Computed values

With r2SCAN+D4, we obtain for Y3Sc2Al3O12 (space group Ia-3d) a formation energy of -3.8 eV per atom.
With MS2, we obtain for Zn3As2 (space group P42/nmc) a formation energy of -0.1 eV per atom. Measurements on Zn3As2 (P42/nmc) find a formation enthalpy of -136 kJ/mol.
Calculations on sulvanite Cu3VS4 (space group P-43m) with SCAN yield a formation energy of -0.7 eV per atom.
Calculations on LiF with r2SCAN0 yield a formation energy of -3.2 eV per atom. Experimentally, LiF (Fm-3m) has a formation enthalpy of -147.45 kcal/mol (single crystal, 298.15 K).
With BEEF-vdW, we obtain for LaTe3 (space group #63) a formation energy of -1.1 eV per atom.
Calculations on Sr2Bi2O5 (space group Pnma) with r2SCAN, corrected for spin-orbit coupling yield a formation energy of -2.1 eV per atom.
Calculations on Heusler Co2MnSi (space group Fm-3m) with rev-vdW-DF2 yield a formation energy of -0.4 eV per atom. Experiment gives it a formation enthalpy of -0.4394 eV/atom (powder, 298 K, high-temperature direct synthesis calorimetry).
Calculations on NaCl-type AgF with PBEsol yield a formation energy of -0.8 eV per atom. When it is measured, the formation enthalpy is -205 kJ/mol (at 298 K, from a thermochemical table).